DFT results

[PBEsol] zinc-blende indium nitride, -1.2% uniaxial deformation along [111]: calculated band gap = 0.00 eV; vs experiment: unstrained InN (zincblende, F-43m): band gap 0.61 eV (direct)
[HSEsol] ZrRu2Si in Fm-3m: calculated band gap = 0.91 eV
[PBEsol+DMFT] HfTi2Zn3 in P-3m1, no. 164: calculated band gap = 0.00 eV
[r2SCAN+D4+SOC] cinnabar (mercury sulfide) in P3_221, no. 154: calculated band gap = 1.86 eV; vs experiment: band gap 2.1 eV (cinnabar (alpha), direct)
[PBEsol] NiCuIn in Imma, no. 74: calculated band gap = 0.00 eV
[r2SCAN] YGe3 in Cmcm, -1% uniaxial strain along [010]: calculated band gap = 0.00 eV
[LDA] LaGa2AlSb4 in C2/m, no. 12: calculated band gap = 0.00 eV
[r2SCAN+D4] AlGa3Se4 in C2: calculated band gap = 1.43 eV
[HSE06] IrPtSi in F-43m, no. 216: calculated band gap = 0.00 eV
[HISS] VO2At in Cmcm, no. 63: calculated band gap = 0.00 eV
[DD-PBE0] ferroelectric LiTaO3 in R3c, +3% uniaxial strain along [0001]: calculated band gap = 5.75 eV; vs experiment: unstrained LiTaO3 (R3c): band gap 4.71 eV (UV absorption edge)
[B1WC] Ag2HgGeTe4 in I-4, no. 82, ε_biax = +1.5% in the (001) plane, all other strains zero (remark: doubtful: the gap is so narrow that the bands may be crossed or inverted): calculated band gap = 0.13 eV
[HSE06] In6N3PAs2 in P31m, at 6 GPa: calculated band gap = 0.00 eV
[HSE06] SrAu2Si2 in I4/mmm, no. 139: calculated band gap = 0.00 eV
[RS-DDH] RbH in P63/mmc: calculated band gap = 5.29 eV; vs experiment: RbH (Fm-3m): optical gap 4.91 eV (at an unstated temperature, by optical transmission)
[OFR2] Si2N2O (disilicon dinitride oxide) in Cmc2_1, no. 36, biaxial ε∥ = +1.6%, (100) plane: calculated band gap = 4.78 eV